Computed values

Compound & Symmetry & Case & lab value & Method & Remark & Result \\
\hline
KBr$_{2}$ & C2/m, monoclinic & - & - & hybrid DFT (HSE06) & - & atomic volume 42.4 Å³ per atom \\
Sr4SSe3 & Pmmm & - & - & WC & - & hole effective mass (harmonic mean over directions) 0.412 m_e \\
stannite Cu$_{2}$CdSiTe$_{4}$ & - & - & - & hybrid DFT (HSE06) & - & calculated lowest direct bandgap 1.316 eV \\
CsRbSbF5 & Amm2 & - & - & DFT-LDA & - & calculated lowest direct bandgap 4.687 eV \\
Hf2SnSe6 & P-3m1 & - & - & HSE06+D3(BJ) & - & calculated energy band gap 0.87 eV \\
AuCu$_{6}$Ge & P$\bar{6}$m2, hexagonal & - & - & DFT (PBEsol) & - & lowest zone-centre optic mode frequency (negative when imaginary) 88.65 cm⁻¹; phonon-induced electrical resistivity parallel to the basal plane at 300 K 11.65 μΩ-cm; 300 K lattice-scattering resistivity along c 7.165 μΩ-cm; λ$_{e}$-ph 0.320; average distance an electron travels between collisions at 300 K 12.43 nm \\
Ga$_{2}$InAsSb$_{2}$ & Imm2, orthorhombic & - & - & PET-MAD-S 1.6 (machine-learned potential) & - & formation energy from the elements -0.27 eV/atom \\
CsRbTe & F$\bar{4}$3m, cubic & - & - & DFT (PBEsol) & - & atomic volume 53.5 Å³ per atom \\
Cu$_{2}$SnSiO$_{6}$ & Pmm2, orthorhombic & strained +2.25% in shear between [100] and [010] & - & DFT (PBEsol) & not the ground state; doubtful: it relaxed to a cell whose proportions differ from the given one's by over 8% & magnetic moment 0.19 μB per atom \\
Ta$_{5}$NbN$_{6}$ & P$\bar{6}$, hexagonal & - & - & DFT (PBEsol) & - & elastic stiffness c44 200.7 GPa; polycrystalline Poisson's ratio ν (Hill average) 0.251; longitudinal sound speed in the polycrystalline material 6.608 km s⁻¹; isotropic aggregate V$_{S}$ 3.812 km s⁻¹; Debye temperature (elastic) 562.8 K \\
Co$_{2}$Al$_{2}$Ge & P$\bar{3}$m1, trigonal & - & - & rMS-RPBEl & - & calculated energy band gap 0.00 eV \\
Cr$_{6}$ZnSi & P4/mmm, tetragonal & - & - & rMS-RPBEl & doubtful & magnetic moment 0.75 μB per atom \\
Rb4KH5 & R-3m & -1% biaxial strain in the (0001) plane & - & hybrid DFT (HSE06) & - & calculated lowest direct bandgap 3.976 eV \\
IrCo$_{7}$ & Fm$\bar{3}$m, cubic & - & - & DFT (r2SCAN) & - & lowest zone-centre optic mode frequency (negative when imaginary) 110.2 cm⁻¹ \\
Hg$_{3}$S$_{2}$Se & C2/c, monoclinic & - & - & DFT (r2SCAN) & - & calculated lowest direct bandgap 1.773 eV \\
ZrPt$_{2}$S$_{5}$Se & P3m1, trigonal & - & - & rVV10 & - & atomic volume 20.9 Å³ per atom \\
MnFe$_{2}$ & Cmcm, orthorhombic & under biaxial strain of +2.4% in the (100) plane & - & DFT (r2SCAN) & - & unit-cell parameter a 2.408 angstrom; b-axis length 13.01 angstrom; lattice constant c 3.964 angstrom; mass per unit volume 8.915 g/cm^3; mean distance to the closest neighbouring atom 2.408 angstrom; shortest Mn nearest-neighbour distance 2.408 angstrom \\
GaBiTe2 & C2/m & - & - & DFT-LDA & - & atomic volume 29.1 Å³ per atom \\
IBr$_{3}$ & P$\bar{1}$, triclinic & at 2 GPa & - & HSE06+D3 & - & atomic volume 31.6 Å³ per atom \\
Sc$_{2}$CF$_{2}$ & R$\bar{3}$m, rhombohedral & - & - & r2SCAN+D3(BJ) & - & calculated energy band gap 1.23 eV \\
ZnTe & R3m & - & ZnTe (F-43m): volume = 28.22 Å³/atom (diffraction) & Stillinger-Weber (force field) & - & atomic volume 28.4 Å³ per atom \\
Pd$_{3}$Al & Pm$\bar{3}$m, cubic & cell parameters taken from Pd$_{3}$In & - & MACE-MPA-0 (machine-learned potential) & without LO-TO splitting & top zone-centre optical mode 156 cm⁻¹ \\
K6Cu2IBr3 & C2 & - & - & DFT (PBEsol) & - & lowest zone-centre optic mode frequency (negative when imaginary) 41.78 cm⁻¹; mean high-frequency relative permittivity 3.394; n$_{avg}$ (long-wavelength limit, mean over directions) 1.842 \\
SnGe3Se3Te & Pm & -2.4% biaxial strain in the (001) plane, other dimensions held & - & MS1 & - & calculated energy band gap 0.20 eV \\